## BiNbTe4 (P-6m2, hexagonal)
PET-OMat-S (machine-learned potential) results
remark: doubtful: it includes the strain energy of another functional's geometry
heat of formation: -0.1 eV per atom

## AlB3N4 (Pm, monoclinic), -1% [100] uniaxial strain
GFN1-xTB (tight binding) results
mean atomic volume: 8 A^3/atom

## NiAs-type MoN (P63/mmc), at 7.5 GPa
PBE results
lowest optical phonon frequency at Γ (imaginary shown as negative): 156.5 1/cm

## ordered AgTa0.5Nb0.5S3 (Pmc21, orthorhombic)
MACE-MPA-0 (machine-learned potential) results
mean atomic volume: 24 A^3/atom

## Fe3Co2Pd (P4/mmm)
WC results
density of states within about 0.2 eV of the Fermi energy: 0.644 states/eV per atom
DOS spin polarization near EF: -55.91 %
maximum local spin moment: 2.851 Bohr magnetons

## LaInAs (I41md)
PBE results
density of states within about 0.2 eV of the Fermi energy: 0.405 states/eV per atom

## SrPbTi2O6 (Amm2, orthorhombic)
BLYP results
computed lowest direct band-gap energy E_dir: 1.785 eV

## rock-salt ZrN
AM05 results
mean atomic volume: 12 A^3/atom
lab value: volume = 11.99 Å³/atom (diffraction)

## ordered In0.5Al0.5P0.5As0.5 (Pmm2, orthorhombic), external pressure of 0.5 GPa
PBE results
mean atomic volume: 25 A^3/atom

## ordered Zn0.5Hg0.5S0.5Se0.5 (R3m, rhombohedral), under biaxial strain of +1% in the (0001) plane
Stillinger-Weber (force field) results
strain energy: 1.843 meV/atom
mean in-plane stress (negative in compression): 1.229 GPa

## YNbO4 (P-4m2)
MACE-MPA-0 (machine-learned potential) results
remark: without LO-TO splitting
highest-frequency Γ mode without LO–TO splitting: 630 1/cm
lab value: YNbO4 (M fergusonite (monoclinic), C2/c): highest zone-centre phonon = 815 cm⁻¹ (powder, Raman-active modes only, Raman spectroscopy)

## ScAlO3 (R3c, rhombohedral)
MACE-MPA-0 (machine-learned potential) results
heat of formation: -3.4 eV per atom

## γ-Si3N4
r²SCAN+D4 results
mean atomic volume: 8 A^3/atom
lab value: Si3N4 (P63/m): volume = 10.42 Å³/atom (diffraction)

## CrMoN2 (Pmm2, orthorhombic), under biaxial strain of -1% in the (001) plane
PBEsol results
density of states within about 0.2 eV of the Fermi energy: 0.594 states/eV per atom
mean magnitude of the group velocity on the Fermi surface: 3.658 10⁵ m/s
strain energy: 5.021 meV/atom
mean in-plane stress (negative in compression): -8.730 GPa

## Hf5Zr5Pt6 (Amm2), +0.5% biaxial strain in the (001) plane
PET-MAD-S 1.6 (machine-learned potential) results
mean atomic volume: 20 A^3/atom

## MoSe2, atomically thin sheet, in the MoS2 lattice
HSE06@PBE results
electron affinity: 3.4 eV

## LiSbHf2O6 (I-42m, tetragonal), external pressure of 4 GPa
SevenNet-0 (machine-learned potential) results
mean atomic volume: 13 A^3/atom

## In3NPAs (P3m1, trigonal)
LDA results
mean atomic volume: 23 A^3/atom

## AlBP2 (P-6m2, hexagonal)
HSE06 results
computed bandgap energy: 0.8 eV

## ordered Hf0.4Ti0.6N (R-3m, rhombohedral)
PBEsol results
remark: doubtful
density of states within about 0.2 eV of the Fermi energy: 0.393 states/eV per atom

## TaMoSeTe3, atomically thin sheet, uniaxial strain of +1% in the sheet plane, transverse to the shortest primitive vector
LDA+SOC results
remark: doubtful
vacuum work function: 5.2 eV

## Ga6PAs2Sb3 (P3m1, trigonal), in the In6PAs2Sb3 lattice
PBEsol results
mean distance to the closest neighbouring atom: 2.652 Å
average Ga-site bond length (4 nearest neighbors): 2.717 Å

## LaF3 (Pnma), +1% uniaxial strain along [100]
PET-OMat-S (machine-learned potential) results
remark: without LO-TO splitting
highest-frequency Γ mode without LO–TO splitting: 432 1/cm

## Ba2TiSnO6 (P4/mmm, tetragonal), +2% [001] uniaxial strain
rigid-ion Morse (force field) results
mean atomic volume: 14 A^3/atom